Relaxed structures from a DFT study of S on O's site in ZrSiO4 (I41/amd)

They can include metastable forms and reference structures, such as a clean host or a free molecule. Learned potentials proposed many of the starting structures, and made any amorphous part.

A periodic cell (O167SSi42Zr42, charge +1, atomic moments summing to 0.7 μB), relaxed in r2SCAN:
252
Lattice="-13.2452 0 5.988 -6.6226 -13.2452 0 3.3113 3.3113 14.9701" pbc="T T T"
O -4.535 -8.263 0.324
Si -3.306 -4.974 0.744
O -6.649 -10.203 1.173
S -6.46 -12.86 1.291
O -9.867 -12.805 1.828
O -3.313 -6.19 1.82
O -3.294 -3.751 1.815
Zr -3.309 -1.663 2.247
Si -6.62 -4.916 2.256
Si -6.614 -11.159 2.44
O -1.208 -1.742 2.647
O -7.842 -8.226 2.689
O -5.403 -8.244 2.694
O -5.395 -1.645 2.675
O -12.026 -11.601 3.317
O -7.842 -4.942 3.32
O -5.399 -4.934 3.32
O -7.862 -11.384 3.401
O -5.378 -11.285 3.438
Zr -9.93 -4.971 3.739
Zr -3.315 -4.966 3.745
Si -6.622 -1.651 3.74
Zr -9.96 -11.578 3.761
Si -6.625 -8.223 3.766
O -9.946 -9.496 4.173
O -9.945 -7.058 4.172
O -3.313 -7.053 4.17
O -9.924 -2.879 4.16
O -3.306 -2.87 4.163
O -3.288 -0.432 4.16
O 0.019 -0.41 4.745
O -13.25 -9.546 4.806
O -13.245 -7.12 4.804
O -6.616 -7.011 4.833
O -6.629 -2.865 4.817
O -6.624 -0.437 4.817
O -6.648 -9.44 4.856
Zr -13.259 -11.617 5.249
Si -9.94 -8.277 5.246
Zr -13.246 -5.086 5.201
Zr -6.625 -4.946 5.25
Si -9.94 -1.664 5.235
Si -3.305 -1.65 5.238
Zr -6.622 -11.565 5.311
O -15.358 -11.621 5.675
O -11.163 -11.596 5.668
O -8.723 -11.601 5.686
O -17.804 -11.549 5.655
O -11.164 -4.983 5.663
O -8.721 -4.969 5.664
O -4.532 -4.953 5.663
O -2.092 -4.962 5.662
O -15.339 -8.299 6.311
O -11.161 -8.298 6.315
O -8.722 -8.268 6.321
O -4.53 -8.279 6.312
O -11.176 -1.718 6.295
O -4.53 -1.653 6.305
O -8.731 -1.64 6.32
O -2.088 -1.642 6.311
Si -16.583 -11.583 6.739
Si -9.947 -11.595 6.748
Zr -13.247 -8.35 6.737
Zr -6.628 -8.257 6.749
Si -9.94 -4.981 6.735
Si -3.311 -4.961 6.734
Zr -13.253 -1.989 6.668
Zr -6.622 -1.662 6.737
O -13.254 -3.923 7.146
O -13.254 -10.409 7.166
O -6.624 -10.375 7.175
O -13.242 -6.3 7.167
O -6.624 -6.177 7.169
O -6.633 -3.743 7.166
O -6.624 0.414 7.168
O -0.001 0.432 7.162
O -16.554 -10.369 7.813
O -9.941 -10.375 7.818
O -9.943 -6.197 7.81
O -3.314 -6.182 7.801
O -9.935 -3.761 7.809
O -3.308 -3.742 7.808
O -10.05 0.438 7.81
O -3.328 0.433 7.819
Si -13.246 -11.62 8.246
Zr -16.555 -8.275 8.24
Zr -9.938 -8.284 8.238
Zr -3.308 -8.279 8.218
Si -6.625 -4.962 8.241
Zr -9.934 -1.68 8.237
Zr -3.31 -1.652 8.236
Si 0.002 1.646 8.246
Si -13.245 -5.111 8.258
O -14.467 -8.31 8.664
O -12.026 -8.322 8.668
O -7.843 -8.281 8.66
O -5.403 -8.279 8.658
O -12.012 -1.827 8.66
O -7.848 -1.652 8.661
O -5.406 -1.663 8.655
O -1.217 -1.657 8.654
O -14.474 -11.617 9.304
O -12.029 -11.601 9.316
O -14.467 -5.026 9.311
O -12.025 -5.021 9.312
O -7.843 -4.968 9.311
O -5.403 -4.961 9.306
O -1.218 1.643 9.312
O 1.225 1.645 9.306
Si -13.248 -8.305 9.737
Si -6.622 -8.282 9.73
Zr -9.928 -4.977 9.733
Zr -3.309 -4.959 9.717
Si -13.237 -1.687 9.721
Si -6.624 -1.66 9.73
Si 0.003 -1.663 9.727
Zr -3.309 1.656 9.735
Zr -16.535 -11.577 9.759
O -3.31 -7.054 10.129
O -9.965 -0.44 10.144
O -16.527 -9.492 10.166
O -9.924 -9.502 10.162
O -9.933 -7.065 10.156
O -9.91 -2.883 10.16
O -3.309 -2.867 10.152
O -3.31 -0.43 10.154
O -13.253 -9.518 10.814
O -6.622 -9.502 10.803
O -13.244 -7.079 10.804
O -6.626 -7.063 10.804
O -13.269 -2.878 10.826
O -6.627 -2.877 10.803
O -6.622 -0.441 10.803
O 0.009 -0.446 10.803
Si -16.551 -8.27 11.232
Si -9.933 -8.281 11.23
Si -3.312 -8.278 11.183
Zr -13.245 -4.981 11.238
Zr -6.62 -4.967 11.227
Si -9.937 -1.657 11.225
Si -3.311 -1.648 11.225
Zr -6.611 1.644 11.24
Zr 0.008 1.646 11.225
O -11.151 -4.967 11.65
O -4.529 -4.941 11.639
O -2.088 -4.945 11.638
O 2.095 1.628 11.637
O -17.767 -11.614 11.682
O -15.331 -11.601 11.655
O -8.71 -4.983 11.652
O -4.523 1.662 11.656
O -2.081 1.663 11.653
O -15.334 -8.268 12.306
O -11.148 -8.282 12.305
O -8.711 -8.276 12.304
O -4.531 -8.264 12.262
O -11.158 -1.66 12.295
O -8.717 -1.643 12.296
O -4.529 -1.64 12.299
O -2.09 -1.642 12.297
Zr -13.241 -8.287 12.727
Zr -6.634 -8.283 12.716
Si -9.931 -4.972 12.72
Si -3.309 -4.918 12.703
Zr -13.245 -1.667 12.723
Zr -6.624 -1.661 12.723
Zr -0.001 -1.666 12.718
Si -9.919 1.643 12.74
Si -3.3 1.672 12.722
O -13.24 -6.19 13.143
O -6.623 -3.752 13.143
O 0.003 0.428 13.146
O -13.24 -10.376 13.153
O -6.601 -10.371 13.15
O -6.6 -6.195 13.155
O -13.243 -3.752 13.153
O -6.614 0.432 13.151
O -16.542 -10.377 13.799
O -9.921 -10.358 13.797
O -9.931 -6.19 13.796
O -3.31 -6.134 13.774
O -9.928 -3.753 13.788
O -3.306 -3.701 13.782
O -9.914 0.426 13.812
O -3.299 0.457 13.797
Zr -3.316 -8.196 14.09
Zr -9.928 -8.274 14.225
Si -13.241 -4.974 14.221
Si -6.616 -4.967 14.22
Zr -9.93 -1.667 14.22
Zr -3.309 -1.612 14.215
Si 0.007 1.649 14.215
Si -6.614 1.65 14.225
O -14.46 -8.282 14.645
O -12.019 -8.283 14.647
O -7.815 -8.288 14.648
O -12.024 -1.663 14.641
O -7.837 -1.668 14.642
O -5.396 -1.651 14.646
O -1.216 -1.648 14.644
O -5.36 -8.278 14.654
O -14.461 -4.977 15.29
O -12.022 -4.975 15.292
O -7.836 -4.973 15.291
O -5.396 -4.939 15.293
O -7.832 1.648 15.297
O 1.24 1.616 15.278
O -5.394 1.655 15.294
O -1.201 1.671 15.299
Si -13.241 -8.284 15.716
Si -6.595 -8.276 15.72
Zr -9.93 -4.975 15.709
Zr -3.31 -4.85 15.703
Si -6.619 -1.659 15.716
Zr -9.926 1.638 15.717
Zr -3.306 1.676 15.716
O -16.556 -9.508 16.126
O -9.927 -9.495 16.143
O -9.93 -7.064 16.143
O -9.93 -2.895 16.13
O -3.304 -2.817 16.147
O -9.932 -0.457 16.145
O -3.307 -0.396 16.145
O -13.242 -9.502 16.792
O -13.239 -7.066 16.791
O -6.611 -7.055 16.79
O -13.248 -2.883 16.786
O -6.614 -2.876 16.792
O -6.626 -0.44 16.789
Si -9.935 -8.28 17.217
Zr -13.244 -4.972 17.21
Zr -6.621 -4.962 17.218
Si -9.932 -1.682 17.206
Zr -6.621 1.648 17.211
O -11.155 -4.998 17.633
O -8.711 -4.995 17.634
O -8.71 1.627 17.629
O -4.529 1.67 17.64
O -15.339 -8.268 18.25
O -11.155 -8.29 18.29
O -11.152 -1.709 18.279
O -8.714 -1.704 18.281
Zr -13.235 -8.284 18.699
Si -9.934 -5.022 18.697
Si -9.933 1.635 18.696
O -13.255 -6.198 19.139
O -13.244 -3.756 19.134
O -6.65 2.876 19.144
O -9.939 0.357 19.731
O -9.938 2.846 19.76
Si -13.248 -4.974 20.209
O -12.017 -1.682 20.629

A periodic cell (O167SSi42Zr42, charge +3, atomic moments summing to 0.7 μB), relaxed in r2SCAN with forces of up to 0.16 eV/Å left:
252
Lattice="-13.2452 0 5.988 -6.6226 -13.2452 0 3.3113 3.3113 14.9701" pbc="T T T"
O -4.522 -8.276 0.289
Si -3.3 -4.952 0.738
O -6.793 -10.134 1.223
O -9.96 -12.804 1.828
O -3.285 -6.174 1.809
O -3.296 -3.742 1.825
Si -6.624 -4.903 2.244
Zr -3.325 -1.653 2.248
O -7.843 -8.136 2.645
O -5.373 -8.046 2.567
Si -6.844 -10.7 2.698
O -1.18 -1.658 2.652
O -5.402 -1.636 2.675
O -7.92 -11.671 3.344
O -12.052 -11.578 3.313
O -7.831 -4.978 3.329
O -5.408 -4.98 3.319
Si -6.569 -8.155 3.626
Zr -10.015 -11.6 3.747
Zr -9.938 -4.968 3.738
Zr -3.304 -4.974 3.742
Si -6.627 -1.646 3.738
O -6.47 -9.8 4.065
O -9.883 -9.51 4.158
O -9.924 -7.065 4.172
O -3.32 -7.073 4.16
O -9.917 -2.877 4.162
O -3.293 -2.875 4.162
O -3.299 -0.434 4.173
O -13.235 -9.518 4.803
O -13.234 -7.088 4.801
O -6.621 -2.877 4.804
O 0.039 -0.473 4.797
O -6.622 -0.435 4.821
O -6.597 -7.211 4.902
Zr -13.265 -11.599 5.236
Si -9.895 -8.294 5.237
Zr -13.245 -5.032 5.201
Zr -6.622 -4.942 5.232
Si -9.929 -1.67 5.245
Si -3.299 -1.661 5.242
Zr -6.72 -11.773 5.382
O -15.342 -11.564 5.639
O -11.173 -11.589 5.662
O -8.737 -11.594 5.705
O -17.799 -11.517 5.697
O -11.153 -4.979 5.661
O -8.703 -4.992 5.66
O -4.544 -4.975 5.656
O -2.1 -4.979 5.656
O -15.325 -8.299 6.299
O -11.117 -8.302 6.308
O -8.65 -8.345 6.291
O -4.585 -8.334 6.287
O -11.143 -1.744 6.33
O -8.705 -1.673 6.313
O -4.523 -1.663 6.307
O -2.075 -1.64 6.311
Si -16.524 -11.567 6.726
Zr -13.222 -8.321 6.717
Si -9.927 -5 6.729
Si -3.319 -4.975 6.728
Zr -6.609 -1.648 6.735
Si -9.978 -11.591 6.76
Zr -13.243 -1.914 6.756
Zr -6.619 -8.194 6.875
O -6.619 -10.371 7.086
O -6.627 -3.736 7.146
O -13.245 -10.389 7.161
O -13.238 -6.268 7.151
O -6.627 -6.156 7.178
O -13.25 -3.874 7.156
O -6.626 0.431 7.163
O -0.017 0.433 7.198
S -19.213 -12.712 7.377
O -16.559 -10.379 7.829
O -9.958 -10.37 7.818
O -9.917 -6.222 7.795
O -3.336 -6.203 7.789
O -9.914 -3.786 7.81
O -3.309 -3.752 7.798
O -9.887 0.43 7.779
O -3.332 0.432 7.813
Si -13.214 -11.602 8.234
Si -6.623 -11.545 8.247
Zr -9.947 -8.291 8.246
Zr -3.301 -8.286 8.217
Zr -16.525 -8.243 8.202
Si -13.239 -5.085 8.249
Si -6.624 -4.926 8.247
Zr -9.899 -1.721 8.231
Zr -3.308 -1.657 8.235
O -18.792 -11.846 8.707
O -14.463 -8.31 8.653
O -12.025 -8.308 8.655
O -7.837 -8.268 8.691
O -5.411 -8.261 8.688
O -11.993 -1.851 8.702
O -7.833 -1.654 8.657
O -5.399 -1.65 8.654
O -1.213 -1.665 8.657
O -14.444 -11.598 9.308
O -12.016 -11.594 9.317
O -14.461 -5.023 9.305
O -12.019 -5.024 9.305
O -7.843 -4.953 9.311
O -5.403 -4.943 9.304
O -1.224 1.709 9.296
O 1.216 1.703 9.312
Zr -16.442 -11.606 9.7
Si -13.245 -8.309 9.727
Zr -9.927 -4.983 9.737
Zr -3.312 -4.957 9.713
Si -13.229 -1.737 9.741
Si -6.613 -1.646 9.732
Si 0.005 -1.647 9.734
Zr -3.304 1.659 9.739
Si -6.624 -8.264 9.778
O -16.622 -9.515 10.121
O -3.312 -7.046 10.14
O -3.311 -2.861 10.15
O -9.97 -0.44 10.122
O -3.301 -0.423 10.144
O -9.934 -9.495 10.16
O -9.94 -7.063 10.152
O -9.895 -2.886 10.155
O -13.256 -9.524 10.801
O -6.624 -9.485 10.836
O -13.252 -7.089 10.798
O -6.627 -7.04 10.829
O -13.295 -2.921 10.832
O -6.62 -2.861 10.804
O -6.628 -0.421 10.797
O 0.014 -0.416 10.794
Si -16.591 -8.301 11.212
Si -9.942 -8.275 11.232
Si -3.316 -8.264 11.202
Zr -13.248 -5.013 11.235
Zr -6.625 -4.948 11.234
Si -9.94 -1.656 11.215
Si -3.308 -1.637 11.22
Zr -6.601 1.65 11.259
Zr 0.013 1.667 11.253
O -17.833 -11.605 11.529
O -15.378 -11.589 11.621
O -11.158 -4.963 11.648
O -4.532 -4.931 11.632
O -2.084 -4.934 11.629
O -8.716 -4.972 11.651
O -4.523 1.673 11.656
O -2.079 1.675 11.652
O 2.101 1.727 11.7
O -15.369 -8.303 12.283
O -11.162 -8.276 12.301
O -8.72 -8.263 12.305
O -4.531 -8.256 12.294
O -11.172 -1.671 12.276
O -8.724 -1.622 12.289
O -4.531 -1.616 12.29
O -2.088 -1.62 12.293
Si -16.626 -11.589 12.674
Zr -13.255 -8.297 12.716
Zr -6.648 -8.267 12.739
Si -9.938 -4.956 12.72
Si -3.307 -4.893 12.68
Zr -6.627 -1.646 12.721
Zr 0 -1.649 12.72
Si -3.298 1.694 12.722
Zr -13.242 -1.739 12.761
O -13.253 -6.209 13.143
O -6.643 -3.733 13.138
O -6.635 0.446 13.149
O -13.264 -10.375 13.15
O -6.615 -10.354 13.175
O -6.598 -6.178 13.164
O -13.246 -3.78 13.157
O 0.015 0.448 13.155
O -16.62 -10.371 13.753
O -9.923 -10.337 13.795
O -9.938 -6.172 13.796
O -3.31 -6.101 13.773
O -9.937 -3.732 13.786
O -3.304 -3.672 13.75
O -10.009 0.444 13.754
O -3.306 0.482 13.799
Zr -3.354 -8.126 14.131
Zr -9.938 -8.253 14.222
Si -13.248 -5.001 14.226
Si -6.627 -4.945 14.217
Zr -9.932 -1.642 14.205
Zr -3.313 -1.571 14.2
Si -6.639 1.658 14.232
Si 0.013 1.662 14.235
O -14.473 -8.291 14.632
O -12.032 -8.285 14.64
O -7.821 -8.249 14.649
O -12.027 -1.662 14.638
O -7.848 -1.635 14.64
O -5.406 -1.63 14.638
O -1.215 -1.634 14.643
O -5.359 -8.296 14.684
O -14.47 -4.984 15.287
O -12.028 -4.977 15.293
O -7.843 -4.958 15.294
O -5.404 -4.898 15.281
O 1.24 1.646 15.313
O -7.868 1.656 15.296
O -5.417 1.67 15.299
O -1.207 1.66 15.306
Zr -3.308 -4.78 15.632
Si -13.253 -8.282 15.707
Si -6.61 -8.271 15.729
Zr -9.938 -4.951 15.704
Si -6.627 -1.635 15.711
Zr -9.943 1.669 15.723
Zr -3.316 1.699 15.713
O -16.555 -9.486 16.125
O -9.934 -9.477 16.137
O -9.939 -7.042 16.138
O -9.93 -2.86 16.13
O -3.328 -2.773 16.1
O -9.941 -0.41 16.14
O -3.311 -0.368 16.159
O -13.262 -9.493 16.795
O -13.256 -7.064 16.781
O -6.58 -7.047 16.798
O -13.243 -2.865 16.792
O -6.634 -2.853 16.791
O -6.625 -0.423 16.794
Si -9.956 -8.26 17.202
Zr -13.242 -4.959 17.203
Zr -6.638 -4.935 17.2
Si -9.934 -1.642 17.2
Zr -6.633 1.659 17.226
O -11.149 -4.973 17.628
O -8.705 -4.976 17.633
O -4.539 1.685 17.645
O -8.716 1.71 17.685
O -15.359 -8.256 18.291
O -11.168 -8.279 18.278
O -11.147 -1.659 18.281
O -8.718 -1.656 18.282
Zr -13.242 -8.276 18.678
Si -9.931 -4.991 18.695
Si -9.926 1.719 18.771
O -13.244 -6.194 19.118
O -13.226 -3.745 19.126
O -6.642 2.89 19.174
O -9.936 0.431 19.788
O -9.909 2.905 19.93
Si -13.23 -4.971 20.186
O -12.012 -1.654 20.625

A periodic cell (O63SSi16Zr16, charge +2), relaxed in r2SCAN with forces of up to 0.24 eV/Å left:
96
Lattice="6.6226 -6.6226 5.988 6.6226 6.6226 5.988 -6.6226 -6.6226 5.988" pbc="T T T"
O 1.247 -1.775 2.6
O -1.137 -1.206 2.665
Zr 3.339 1.62 3.739
Si 0.157 -1.591 3.76
O 3.36 -2.916 4.143
O 3.311 -0.482 4.151
O -0.079 -2.848 4.727
O 0.148 -0.385 4.811
Zr -0.009 -4.97 5.215
Si 3.342 -1.704 5.224
O -2.113 -4.987 5.645
O 2.094 -4.959 5.628
O 4.557 1.605 5.647
O -4.571 -5.052 5.653
O 4.55 -5.024 5.657
O 2.116 1.647 5.677
O 2.11 -1.722 6.282
O 4.567 -1.706 6.294
Zr 6.787 4.659 6.549
Si -3.335 -5.01 6.721
Si 3.296 -4.997 6.717
Zr 0.02 -1.651 6.729
Zr 6.653 -1.705 6.728
Si 3.341 1.62 6.73
O 0.009 -6.184 7.12
O 6.649 -3.926 7.086
O 0.007 -3.745 7.128
O 6.587 2.754 7.138
O 6.64 0.341 7.153
S 5.881 -6.562 7.569
O -3.347 -6.229 7.797
O 3.206 -6.221 7.798
O -3.316 -3.787 7.787
O 3.335 -3.79 7.8
O 3.345 0.396 7.794
O 3.348 2.835 7.817
Zr -3.256 -8.321 8.216
Zr 3.22 -8.329 8.213
Si 0.002 -4.97 8.197
Zr 3.339 -1.698 8.202
Si 6.625 1.546 8.23
Si 6.594 -4.777 8.434
O -1.203 -8.278 8.634
O 1.214 -8.301 8.636
O -1.195 -1.66 8.638
O 5.443 -1.743 8.643
O 7.862 -1.728 8.635
O 1.25 -1.634 8.622
O -1.216 -5.012 9.272
O 1.21 -5 9.284
O 5.408 1.601 9.291
O 7.84 1.624 9.292
O 7.867 -4.888 9.366
O 5.39 -4.69 9.482
Si -0.002 -8.299 9.707
Si 0.034 -1.657 9.683
Si 6.658 -1.665 9.724
Zr 3.336 1.609 9.712
Zr 9.919 1.606 9.719
Zr 3.27 -4.976 9.752
O 3.383 -9.503 10.11
O 3.304 -7.079 10.136
O 3.299 -2.897 10.134
O 9.977 -2.921 10.133
O 3.374 -0.465 10.123
O 9.983 -0.484 10.177
O 0.068 -2.944 10.699
O 0.009 -9.529 10.764
O 0.018 -7.109 10.795
O 6.694 -2.844 10.841
O 0.04 -0.474 10.813
O 6.641 -0.422 10.764
Zr 0.005 -11.566 11.071
Si 3.34 -8.298 11.212
Zr -0.006 -5.071 11.169
Si 3.381 -1.679 11.189
Si 9.987 -1.725 11.23
Zr 6.634 -4.92 11.315
O 2.07 -4.992 11.65
O 4.522 -5.035 11.687
O 2.106 -8.35 12.268
O 4.555 -8.269 12.286
O 11.195 -1.836 12.321
O 2.152 -1.68 12.253
O 4.575 -1.687 12.278
O 8.747 -1.692 12.292
Si 3.293 -5.015 12.731
Zr 6.646 -1.635 12.685
O 6.633 -6.195 13.144
O 6.628 -3.735 13.157
O 3.264 -6.231 13.809
O 3.297 -3.783 13.787
Zr 3.339 -8.324 14.218
Si 6.627 -4.974 14.193
O 5.41 -4.986 15.264
O 7.852 -4.968 15.259

A periodic cell (O63SSi16Zr16, charge +4), relaxed in HSE06 with forces of up to 0.11 eV/Å left:
96
Lattice="6.6226 -6.6226 5.988 6.6226 6.6226 5.988 -6.6226 -6.6226 5.988" pbc="T T T"
S 1.043 0.657 1.33
O -1.19 -1.598 2.626
O 1.21 -1.73 2.677
Si -0.008 -1.683 3.748
Zr 3.458 1.66 3.75
O 3.24 -0.436 4.141
O 3.32 -2.878 4.17
O -0.057 -2.905 4.808
O 0.033 -0.464 4.844
Zr 0 -4.95 5.223
Si 3.275 -1.646 5.235
O -2.192 -4.942 5.544
O 2.042 1.66 5.519
O 4.508 1.666 5.629
O 4.493 -5.016 5.675
O 2.057 -4.944 5.663
O -4.741 -5.117 6.223
O 2.061 -1.691 6.324
O 4.501 -1.593 6.293
Si 3.239 1.664 6.646
Zr 6.612 -1.526 6.665
Zr 6.608 4.802 6.736
Si -3.105 -4.957 6.83
Si 3.264 -4.97 6.753
Zr -0.008 -1.682 6.791
O -0.042 -3.736 7.145
O 6.63 0.487 7.095
O -0.035 -6.135 7.156
O 6.356 -3.583 7.193
O 6.623 2.853 7.151
O 3.227 0.461 7.745
O 3.279 2.866 7.745
O 3.246 -6.192 7.81
O 3.344 -3.754 7.82
O -3.172 -3.731 7.843
O -3.047 -6.188 7.854
Zr -3.3 -8.331 8.244
Zr 3.311 -8.266 8.223
Si 0.023 -4.924 8.235
Zr 3.28 -1.652 8.214
Si 6.636 1.633 8.222
O 5.389 -1.51 8.611
O 7.852 -1.485 8.55
O -1.21 -8.268 8.669
O 1.215 -8.233 8.659
O 7.811 -5.086 8.657
Si 6.391 -4.103 8.687
O -1.208 -1.573 8.704
O 1.208 -1.613 8.695
O 5.375 -5.122 9.337
O -1.161 -4.92 9.347
O 1.232 -4.925 9.3
O 5.414 1.605 9.272
O 7.815 1.618 9.325
Si 6.651 -1.552 9.609
Zr 3.365 1.646 9.559
Si 0.007 -8.228 9.732
Zr 3.271 -4.988 9.741
Zr 9.886 1.646 9.724
Si 0.004 -1.56 9.787
O 3.303 -9.54 10.126
O 3.328 -7.085 10.145
O 6.715 -3.189 10.052
O 3.37 -2.862 10.12
O 9.887 -2.869 10.129
O 3.276 -0.398 10.163
O 9.915 -0.429 10.162
O 0.003 -9.441 10.808
O 0.003 -7.004 10.78
O -0.007 -2.828 10.823
O 6.637 -0.59 10.876
O 0.008 -0.369 10.937
Zr -0.19 -11.446 11.164
Si 3.325 -8.313 11.212
Zr 0.025 -4.938 11.207
Si 3.345 -1.656 11.212
Si 9.906 -1.661 11.224
Zr 6.52 -5.135 11.392
O 2.089 -4.953 11.638
O 4.516 -4.955 11.694
O 2.101 -8.333 12.275
O 4.542 -8.268 12.302
O 2.131 -1.692 12.306
O 4.583 -1.714 12.277
O 8.676 -1.697 12.292
O 11.135 -1.657 12.303
Si 3.276 -4.959 12.742
Zr 6.626 -1.564 12.838
O 6.65 -3.731 13.094
O 6.633 -6.158 13.214
O 3.301 -6.171 13.811
O 3.271 -3.758 13.825
Zr 3.339 -8.235 14.21
Si 6.651 -4.894 14.252
O 5.397 -4.884 15.293
O 7.826 -4.898 15.389

A periodic cell (O63SSi16Zr16, charge +3, net moment 1 μB), relaxed in HSE06:
96
Lattice="6.6226 -6.6226 5.988 6.6226 6.6226 5.988 -6.6226 -6.6226 5.988" pbc="T T T"
S 0.733 0.57 1.368
O -1.168 -1.62 2.64
O 1.246 -1.817 2.713
Zr 3.417 1.649 3.709
Si 0.015 -1.709 3.757
O 3.255 -0.434 4.13
O 3.357 -2.875 4.181
O -0.045 -2.904 4.843
O 0.036 -0.467 4.825
Zr 0.01 -4.958 5.241
Si 3.293 -1.639 5.236
O 2.029 1.652 5.535
O -2.072 -4.954 5.634
O 4.484 1.664 5.63
O 4.567 -5 5.694
O -4.532 -4.89 5.683
O 2.107 -4.947 5.663
O 2.073 -1.67 6.319
O 4.511 -1.571 6.301
Si 3.322 -4.965 6.749
Si -3.256 -4.939 6.721
Zr 6.626 -1.514 6.666
Si 3.231 1.665 6.678
Zr 0.006 -1.689 6.794
Zr 6.627 4.77 6.757
O 6.595 0.481 7.114
O 0.006 -6.143 7.169
O -0.006 -3.729 7.17
O 6.425 -3.534 7.208
O 6.604 2.828 7.173
O -3.246 -6.184 7.779
O 3.264 -6.189 7.814
O -3.289 -3.754 7.831
O 3.346 -3.743 7.819
O 3.217 0.462 7.778
O 3.271 2.872 7.77
Zr -3.302 -8.324 8.238
Zr 3.332 -8.276 8.227
Si 0.011 -4.929 8.241
Zr 3.291 -1.63 8.224
Si 6.611 1.617 8.257
O 5.398 -1.527 8.631
O 7.868 -1.452 8.556
O -1.204 -8.234 8.663
O 1.226 -8.24 8.663
O 7.705 -5.204 8.694
Si 6.388 -4.084 8.686
O -1.201 -1.586 8.713
O 1.214 -1.602 8.701
O 5.327 -5.058 9.341
O -1.205 -4.947 9.319
O 1.202 -4.924 9.325
O 5.398 1.599 9.314
O 7.817 1.605 9.334
Si 6.67 -1.552 9.613
Si 0.012 -8.211 9.728
Zr 3.243 -4.976 9.743
Zr 3.312 1.656 9.686
Si 0.012 -1.563 9.798
Zr 9.917 1.647 9.751
O 3.359 -9.496 10.122
O 6.763 -3.19 10.051
O 3.36 -2.87 10.133
O 9.893 -2.878 10.128
O 3.337 -7.062 10.153
O 3.301 -0.422 10.173
O 9.939 -0.439 10.173
O 0 -9.416 10.803
O 0.008 -6.989 10.778
O -0.008 -2.842 10.821
O 6.652 -0.603 10.887
O 0.032 -0.381 10.95
Zr -0.049 -11.434 11.152
Si 3.341 -8.288 11.219
Zr -0.014 -4.938 11.224
Si 3.346 -1.667 11.226
Si 9.922 -1.672 11.229
Zr 6.509 -5.142 11.365
O 2.066 -4.954 11.662
O 4.498 -4.964 11.694
O 2.109 -8.296 12.27
O 4.55 -8.269 12.319
O 2.132 -1.725 12.317
O 4.589 -1.716 12.285
O 8.688 -1.708 12.293
O 11.148 -1.674 12.311
Si 3.266 -4.965 12.754
Zr 6.639 -1.565 12.837
O 6.613 -3.729 13.058
O 6.596 -6.164 13.185
O 3.306 -6.178 13.821
O 3.286 -3.763 13.836
Zr 3.343 -8.249 14.217
Si 6.61 -4.894 14.214
O 5.399 -4.891 15.291
O 7.812 -4.884 15.298

A periodic cell (O63SSi16Zr16, charge +2), relaxed in HSE06 with forces of up to 0.10 eV/Å left:
96
Lattice="6.6226 -6.6226 5.988 6.6226 6.6226 5.988 -6.6226 -6.6226 5.988" pbc="T T T"
S 0.784 0.466 1.225
O -1.172 -1.57 2.598
O 1.238 -1.809 2.68
Si 0.011 -1.649 3.727
Zr 3.352 1.662 3.809
O 3.351 -2.904 4.17
O 3.264 -0.457 4.174
O -0.082 -2.861 4.809
O 0.055 -0.408 4.782
Si 3.297 -1.675 5.24
Zr -0.013 -4.941 5.251
O -2.299 -4.969 5.589
O 2.06 -4.954 5.658
O 4.494 -5.016 5.654
O 2.123 1.637 5.681
O 4.562 1.634 5.65
O -4.848 -5.311 6.171
O 2.081 -1.706 6.316
O 4.519 -1.647 6.31
Si 3.27 -4.975 6.737
Zr -0.015 -1.644 6.72
Zr 6.606 -1.595 6.72
Si 3.348 1.642 6.72
Zr 6.598 4.744 6.657
Si -3.266 -5.022 6.85
O -0.057 -6.156 7.133
O -0.047 -3.746 7.136
O 6.497 -3.642 7.129
O 6.62 2.796 7.124
O 6.651 0.42 7.152
O 3.305 -6.188 7.808
O -3.323 -3.762 7.823
O 3.319 -3.764 7.807
O 3.338 0.433 7.801
O 3.365 2.863 7.79
O -3.191 -6.216 7.906
Zr -3.302 -8.341 8.248
Zr 3.304 -8.267 8.217
Si -0.008 -4.952 8.221
Zr 3.295 -1.682 8.225
Si 6.641 1.613 8.233
Si 6.673 -4.567 8.407
O -1.214 -8.293 8.638
O 1.221 -8.247 8.627
O 1.204 -1.66 8.643
O -1.229 -1.636 8.627
O 7.819 -1.669 8.667
O 5.386 -1.608 8.662
O -1.2 -4.951 9.321
O 1.224 -4.974 9.278
O 5.427 -4.942 9.313
O 5.419 1.646 9.294
O 7.833 1.665 9.315
O 7.871 -4.589 9.464
Zr 3.376 1.633 9.6
Si 0.007 -8.266 9.695
Zr 3.308 -4.979 9.727
Si -0.019 -1.639 9.706
Si 6.598 -1.612 9.743
Zr 9.885 1.638 9.697
O 3.264 -9.541 10.143
O 3.318 -7.092 10.13
O 3.332 -2.877 10.126
O 9.915 -0.43 10.14
O 9.987 -2.863 10.15
O 3.25 -0.423 10.156
O 0.007 -9.489 10.765
O -0.003 -7.062 10.783
O -0.018 -2.896 10.759
O 6.542 -2.815 10.843
O -0.044 -0.437 10.801
O 6.614 -0.387 10.806
Zr -0.179 -11.511 11.096
Si 3.298 -8.308 11.213
Zr 0.029 -5.007 11.178
Si 3.307 -1.667 11.211
Si 9.931 -1.647 11.216
Zr 6.641 -4.935 11.288
O 2.105 -4.977 11.62
O 4.54 -4.989 11.644
O 2.078 -8.31 12.291
O 4.512 -8.281 12.291
O 2.086 -1.739 12.28
O 8.717 -1.654 12.294
O 4.509 -1.637 12.304
O 11.152 -1.646 12.293
Si 3.317 -4.99 12.706
Zr 6.606 -1.632 12.711
O 6.663 -6.176 13.153
O 6.668 -3.744 13.155
O 3.279 -6.199 13.788
O 3.317 -3.783 13.793
Zr 3.301 -8.275 14.215
Si 6.664 -4.962 14.219
O 5.398 -4.958 15.252
O 7.847 -4.953 15.356
